DFT results

At the PBE level, CsCl-type CaTl shows an atomic volume of 29.8 Å³/atom. As measured, CaTl (Pm-3m) has a volume of 28.47 Å³/atom (diffraction).
At the GFN1-xTB (tight binding) level, InGa3O6 (space group R3) (+1.5% uniaxial strain along [0001]) shows an atomic volume of 11.2 Å³/atom.
At the PBE level, CaSnTi2O6 (space group P4/mmm) shows an atomic volume of 12.0 Å³/atom.
According to PET-OMAD-S (machine-learned potential), Ga7BAs8 (space group Pm) has an atomic volume of 21.3 Å³/atom.